crystal & space group & system & method & volume in LDA [Å³ per atom] & formation energy in LDA [eV per atom] & lab value \\
\hline
BeO & Pnma & compare: structure & LDA & 6.87 & -3.030 & BeO (P63mc): volume = 6.90 Å³/atom (diffraction), formation enthalpy = -611 kJ/mol, or -3.17 eV/atom (from combustion enthalpy of the element) \\
NaSrMg & P3m1 & compare: mixture & LDA & 32.94 & -0.034 & - \\
IrOs2Te6 & Pnma & compare: mixture & LDA & 22.97 & -0.149 & - \\
tetragonal BeGa₂GeN₄ & P4̄2m & compare: mixture & LDA & 10.00 & -0.817 & - \\
cubic RbBiO₃ & Pm3̄m & compare: structure & LDA & 14.79 & -1.350 & - \\
monoclinic Li₂BaW₂O₈ & C2/c & compare: mixture & LDA & 15.25 & -2.649 & - \\
rocksalt hafnium(III) nitride & - & compare: structure & LDA & 11.15 & -2.106 & volume = 11.53 Å³/atom (diffraction), formation enthalpy = -88.2 kcal/mol (B1, 298 K) \\
monoclinic Ga₂Ge₃O₉ & Cm & compare: mixture & LDA & 10.33 & -2.042 & - \\
CuZnS2 & R3m & compare: mixture & LDA & 17.36 & -0.514 & - \\
monoclinic Sr₇LaPt₂ & C2 & compare: mixture & LDA & 40.41 & -0.412 & - \\
hexagonal LiGa₂ & P6₃/mmc & compare: mixture & LDA & 15.99 & -0.277 & - \\
orthorhombic LiAlO₂ (lithium aluminium oxide) & Pnma & compare: structure & LDA & 7.49 & -3.042 & LiAlO2 (P41212): volume = 10.43 Å³/atom (345 K, diffraction), formation enthalpy = -1190 kJ/mol (298 K, Kubaschewski's thermochemical tables) \\